DFT results

When InFeGaF6 (space group C2) (spins up-down-up-down) is calculated with HSE06, the highest spin magnetic moment among all atomic sites is 3.493 μB and the relative energy ΔE (FM start = 0) is -0.309 meV per Fe atom.
When SbF3 (space group Fm-3m) is calculated with PBEsol, the calculated electronic band gap is 3.5 eV. Measurements on SbF3 (Ama2) find an optical gap of 4.3 eV (UV-vis-NIR absorption edge).
We ran BEEF-vdW on ReNb2WSe8 (space group Pmm2) and found that its DOS within ~0.4 eV of EF is 0.322 states/eV per atom.
When Sn3As4 (space group P-43m) is calculated with LDA, the me* is 0.25 m_0.
When Ag3In (space group I4/mmm) (uniaxially strained by -1.6% along [001]) is calculated with r²SCAN, the mean transverse normal strain is 0.719 %.
When CrFe5Pd (space group R3m) is calculated with PBEsol, the formation energy per atom is 0.2 eV per atom.
When Zr2I5F (space group Amm2) is calculated with HSE06+D3(BJ), the formation energy per atom is -1.7 eV per atom.
We ran vdW-DF-C09 on VSe2 (space group P-3m1) (spin-paired calculation) (remark: doubtful: it includes the strain energy of another functional's geometry) and found that its energy difference E − EFM (reference initialized as FM) is 6.59 meV per V atom.
We ran BEEF-vdW on W3TaB4 (space group Amm2) and found that its DOS within ~0.2 eV of EF is 0.334 states/eV per atom.
We ran r²SCAN on MgHg2SeTe2 (space group Immm) and found that its calculated electronic band gap is 0.0 eV.
We ran r²SCAN+D3(BJ) on AgSb2Te4 (space group R-3m) and found that its a-axis length is 4.222 Å, its lattice parameter c is 40.45 Å, its volumetric mass density is 6.874 g cm⁻³ and its mean nearest-neighbor separation is 2.968 Å.
When CTe2 (space group Pbcn) (at p = 1 GPa) is calculated with PET-OMat-S+D3(BJ) (machine-learned potential), the V/N is 27 Å^3/atom.